First-principles data

Within r2SCAN meta-GGA, rhombohedral NaNbF$_{6}$ [No. 148] is found to have an electron mass (in the ab plane) of 33 m_e and an electron mass (along c) of 25 m_e. Within r2SCAN+U+rVV10, Fe2(C2O4)(HPO4)2·2H2O [P-1] is found to have a volume of 10.1 Å³ per atom. In experiments on it, the volume is 10.45 Å³/atom (293 K, diffraction). Within r2SCAN meta-GGA, tetragonal Pd$_{2}$AuZn$_{4}$ [No. 139] is found to have a calculated band gap of 0.00 eV. triclinic C$_{12}$H$_{28}$Cl$_{2}$CuN$_{4}$O$_{10}$ [No. 2] was studied in r2SCAN+rVV10, where its volume equals 8.1 Å³ per atom. Within r2SCAN meta-GGA, monoclinic Ca$_{8}$Ag$_{2}$Al [No. 12] is found to have a colour CIELAB (L*) of 86, a colour CIELAB (a*) of -3, a colour CIELAB (b*) of 6 and a colour CIELAB (C*) of 6. Within r2SCAN+rVV10, BiAlS3 [P21/c] is found to have a distance to the next valence band of 0.05 eV. Within r2SCAN meta-GGA, orthorhombic Zr$_{5}$Mn [No. 65] is found to have a colour CIELAB (L*) of 81, a colour CIELAB (a*) of 0.00, a colour CIELAB (b*) of -1 and a colour CIELAB (C*) of 1. Within r2SCAN+rVV10, monoclinic C$_{15}$H$_{22}$N$_{2}$ [No. 4] is found to have an electron mass (along a) of 3.8 m_e, an electron mass (along b) of 13 m_e and an electron mass (normal to the ab plane) of 37 m_e. tetragonal Sr$_{2}$CaPd$_{4}$Sb$_{3}$ [No. 115] was studied in r2SCAN meta-GGA, where its absorption of a small sphere in water (400 to 700 nm) equals 20 μm²/μm³ and its absorption of a small sphere in water (700 to 1350 nm) equals 8.5 μm²/μm³. Within r2SCAN meta-GGA, monoclinic Sr$_{2}$Mg$_{3}$Zn$_{2}$ [No. 12] is found to have a nearest neighbours (Mg–Zn) of 2.82 Å and a nearest neighbours (Sr–Zn) of 3.33 Å. The 193Ir Mössbauer spectrum of monoclinic Ir$_{4}$Zn$_{5}$Ga [No. 12] was studied in r2SCAN meta-GGA, where its mean isomer shift against Ir metal equals -1.15 mm/s. cubic PuNaCs2Br6 [Fm-3m] was studied in r2SCAN+rVV10 shifted to the HSE06 gap, where its onset of direct absorption at 10 per μm equals 6.05 eV, its direct absorption at 589 nm equals 0.00 per μm and its efficiency of an ideal solar cell 0.5 μm thick by direct absorption equals 0.0 %. monoclinic MnSi$_{3}$P$_{3}$ [No. 4] was studied in r2SCAN meta-GGA, where its resistivity times mean free path along worst axis equals 329 ×10⁻¹⁶ Ω m² and its spin polarisation of current equals -100 %. CsBaFe3F12 [C2/c] was studied in r2SCAN+U, where its mean Bader basin volume (Cs) equals 39.3 Å³, its mean Bader basin volume (Ba) equals 24.4 Å³, its mean Bader basin volume (Fe) equals 7.2 Å³ and its mean Bader basin volume (F) equals 15.2 Å³. Within r2SCAN meta-GGA, Ti2Cu2GeSiAs2 [P-4m2] is found to have a band centre from the Fermi level (filled shells, As 4p) of -4.30 eV. Within r2SCAN+rVV10, monoclinic C$_{6}$H$_{14}$Bi$_{2}$I$_{8}$N$_{2}$O$_{4}$S$_{2}$ [No. 4] is found to have a mean Bader basin volume (N) of 12.4 Å³, a mean Bader basin volume (H) of 4.2 Å³, a mean Bader basin volume (Bi) of 24.8 Å³, a mean Bader basin volume (C) of 6.8 Å³, a mean Bader basin volume (O) of 17.4 Å³ and a mean Bader basin volume (S) of 25.5 Å³. triclinic C$_{8}$H$_{7}$N$_{9}$O$_{8}$ [No. 2] was studied in r2SCAN+rVV10, where its distance to the next valence band equals 0.00 eV. Ga4GeS7 [Pc] was studied in r2SCAN meta-GGA, where its nearest neighbours (Ga–S) equals 2.21 Å and its nearest neighbours (Ge–S) equals 2.45 Å. Within r2SCAN shifted to the HSE06 gap, monoclinic LiGdP$_{4}$O$_{12}$ [No. 15] is found to have a refractive index at long wavelengths of 1.57, an electronic permittivity of 2.46, a refractive index at 589 nm of 1.58, a birefringence at long wavelengths of 0.025, a birefringence at 589 nm of 0.026 and a Abbe number of 100. Within r2SCAN+rVV10, orthorhombic RbCeMnS$_{3}$ [No. 63] is found to have a nearest neighbours (Mn–S) of 2.35 Å, a nearest neighbours (Ce–S) of 2.85 Å and a nearest neighbours (Rb–S) of 3.38 Å. monoclinic MgNb$_{2}$O$_{6}$ [No. 14] was studied in r2SCAN meta-GGA, where its electron density of states mass equals 4.3 m_e, its effective density of conduction states at 300 K equals 2.2e+20 per cm³, its distance to the next conduction band equals 0.00 eV, its hole mass equals 5.0 m_e, its hole density of states mass equals 10 m_e and its effective density of valence states at 300 K equals 8.3e+20 per cm³. Within r2SCAN meta-GGA, tetragonal LiSrSnN [No. 107] is found to have an interband ε2 (0.5 eV) of 10, an interband ε2 (0.75 eV) of 14, an interband ε2 (1 eV) of 8.8, an interband ε2 (1.25 eV) of 4.9, an interband ε2 (1.5 eV) of 3.4 and an interband ε2 (2 eV) of 2.3. Within r2SCAN meta-GGA, BaAu3Al2 [Cmcm] is found to have a reflectance (450 nm) of 49 %, a reflectance (550 nm) of 50 %, a reflectance (633 nm) of 52 % and a reflectance (650 nm) of 52 %. trigonal Ac$_{3}$CuGa$_{2}$O$_{9}$ [No. 164] was studied in r2SCAN shifted to the HSE06 gap, where its calculated onset above band gap equals 0.40 eV, its onset of direct absorption at 10 per μm equals 2.48 eV, its direct absorption at 589 nm equals 0.00 per μm and its efficiency of an ideal solar cell 0.5 μm thick by direct absorption equals 12.3 %.